Computed values

HSE06 predicts that LiSrZnF6 (P312, No. 149) (+1.5% (0001) biaxial strain) has a density of states within about 0.2 eV of the Fermi level of 0.939 states/eV per atom, an energy relative to the unstrained cell of 1.553 meV/atom and a mean in-plane stress, positive in tension of 1.163 GPa.

revTPSS predicts that AgY2 (P4/mmm) has a density of states within about 0.2 eV of the Fermi level of 1.088 states/eV per atom.

optB88-vdW predicts that CaZnSi (Imma, No. 74) (at the lattice parameters of CaAlSi) has a density of states within about 0.2 eV of the Fermi level of 0.363 states/eV per atom.

r²SCAN-L gives KMnF2Cl2 (P4/mmm, No. 123) a density of states within about 0.2 eV of the Fermi level of 0.143 states/eV per atom, a spin polarisation near the Fermi level of 100 % and a largest spin moment on one atom of 3.770 μB.

HSE06 gives TaCrC (P3m1, No. 156) (+1.5% (11-20) biaxial strain) a density of states within about 0.2 eV of the Fermi level of 0.304 states/eV per atom, a mean Fermi velocity of 5.353 10⁵ m/s, an energy relative to the unstrained cell of 9.170 meV/atom and a mean in-plane stress, positive in tension of 8.321 GPa.

vdW-DF-cx predicts that TiRh2Al3 (P4/mmm, No. 123) has a density of states within about 0.2 eV of the Fermi level of 0.425 states/eV per atom.

r²SCAN+rVV10 predicts that V (Im-3m, No. 229) (+0.75% axial strain in the [111] direction) (remark: doubtful: the average over energy may be far from the value at the Fermi level itself, and can even change the other way) has a density of states within about 0.2 eV of the Fermi level of 1.679 states/eV per atom.

HSE06 gives AuIn2 (Fm-3m, No. 225) (-0.5% (110) biaxial strain) a density of states within about 0.2 eV of the Fermi level of 0.304 states/eV per atom, a mean Fermi velocity of 13.77 10⁵ m/s, an energy relative to the unstrained cell of 0.318 meV/atom and a mean in-plane stress, positive in tension of -0.546 GPa.

HSE06 gives Fe4Ir (I4/m) a density of states within about 0.2 eV of the Fermi level of 0.349 states/eV per atom, a spin polarisation near the Fermi level of -36.05 % and a largest spin moment on one atom of 3.211 μB.

r²SCAN predicts that Sc3N2 (P-3m1, No. 164) has a density of states within about 0.2 eV of the Fermi level of 0.321 states/eV per atom, a Drude plasma energy (mean over directions) of 3.274 eV, a Drude plasma energy (in the basal plane) of 3.860 eV, a Drude plasma energy (along c) of 1.534 eV, a resistivity times mean free path, ρλ (mean over directions) of 19.61 10⁻¹⁶ Ω m² and a resistivity times mean free path, ρλ (in the basal plane) of 14.12 10⁻¹⁶ Ω m².

optPBE-vdW predicts that Mn2CoIn (F-43m) (-1% biaxial strain in the (111) plane) (remark: not the ground state) has a density of states within about 0.2 eV of the Fermi level of 0.775 states/eV per atom, a mean Fermi velocity of 2.886 10⁵ m/s, a spin polarisation near the Fermi level of -34.89 %, a largest spin moment on one atom of 3.392 μB, an energy relative to the unstrained cell of 2.071 meV/atom and a mean in-plane stress, positive in tension of -2.028 GPa.

r²SCAN gives CoNiCuAl2 (P3m1, No. 156) (strained +4.5% in shear between [0001] and [1-100]) a density of states within about 0.2 eV of the Fermi level of 0.538 states/eV per atom, an energy relative to the unstrained cell of 4.335 meV/atom and a shear stress of 2.408 GPa.

WC gives Hf2CSe (R-3m, No. 166) a density of states within about 0.2 eV of the Fermi level of 0.307 states/eV per atom and a mean Fermi velocity of 3.526 10⁵ m/s.

PBEsol gives Si7C (P-4m2, No. 115) (-0.8% (110) biaxial strain) a density of states within about 0.2 eV of the Fermi level of 0.061 states/eV per atom, an energy relative to the unstrained cell of 1.372 meV/atom and a mean in-plane stress, positive in tension of -1.582 GPa.

r²SCAN predicts that fct CoPt (-1% axial strain in the [001] direction) has a density of states within about 0.2 eV of the Fermi level of 0.770 states/eV per atom, a mean Fermi velocity of 4.501 10⁵ m/s, a spin polarisation near the Fermi level of -62.56 %, a largest spin moment on one atom of 2.155 μB, an energy relative to the unstrained cell of 0.822 meV/atom and a uniaxial stress, positive in tension of -2.188 GPa. When CoPt (P4/mmm) is measured, the ordered moment is 1.7 μB (for Co, on a powder).

HSE06 predicts that Mg3Cu2Sn (P4/mmm, No. 123) has a density of states within about 0.2 eV of the Fermi level of 0.307 states/eV per atom.